First-principles data

trigonal Rb2CsCl3 (space group P-3m1) by r²SCAN => ΔH_f -2.2 eV/atom
monoclinic HF4NO (space group P2_1) by r2SCAN+rVV10 => ΔH_f -0.9 eV/atom
monoclinic BaGeP2S6 (space group P2_1) by r²SCAN => ΔH_f -0.8 eV/atom
tetragonal AgCaLiK2 (space group P4/nmm) by r²SCAN => ΔH_f -0.1 eV/atom
tetragonal Ni4Re (space group I4/m) by GGA-PBE => ΔH_f -0.1 eV/atom
tetragonal InPS4 (space group I-4) by r²SCAN => ΔH_f -0.5 eV/atom
orthorhombic YLiC (space group Cmcm) by r²SCAN => ΔH_f 0.0 eV/atom
hexagonal LiBaCO3F (space group P-6) by r²SCAN => ΔH_f -2.6 eV/atom
monoclinic AgFeCaAs2 (space group P2_1/c) by HSE => ΔH_f -0.6 eV/atom
orthorhombic BiAuK3Cs (space group Cmcm) by r²SCAN => ΔH_f -0.4 eV/atom
hexagonal ZnLi2Si (space group P6_3/mmc) by r²SCAN => ΔH_f -0.3 eV/atom
rhombohedral Ag3Na2CsP2 (space group R-3m) by optB86b-vdW => ΔH_f -0.3 eV/atom
orthorhombic CaNaAs (space group Pnma) by r2SCAN+rVV10 => ΔH_f -1.0 eV/atom
Li2Ti3(N3)N4 (space group R-3m) by r2SCAN+D4 => ΔH_f -1.2 eV/atom
VO(OH) (space group Cmc21) by r2SCAN+D4 => ΔH_f -2.1 eV/atom
hexagonal Bi2RuZr3Hf3 (space group P-62m) by r²SCAN => ΔH_f -0.4 eV/atom
orthorhombic Ga2MgSiN4 (space group Pmn2_1) by r²SCAN => ΔH_f -1.0 eV/atom
LuPt2In (space group Fm-3m) by GGA-PBEsol => ΔH_f -0.9 eV/atom
tetragonal Pb2Sc2La2C (space group I4/mmm) by LDA => ΔH_f -0.7 eV/atom
V2O5 (space group P1) by r²SCAN => ΔH_f -2.4 eV/atom; vs experimental value: V2O5 (Pmmn): formation enthalpy = -1551 kJ/mol (powder, 298 K, standard enthalpy quoted from the CRC Handbook)
orthorhombic NiLuB4 (space group Cmmm) by r²SCAN => ΔH_f -0.6 eV/atom
orthorhombic WCa2O5 (space group Pna2_1) by r²SCAN => ΔH_f -2.9 eV/atom
calcite-type AlBO3 by HSE => ΔH_f -2.8 eV/atom
AgCdBr3 (space group R3c) by GGA-PBEsol => ΔH_f -0.6 eV/atom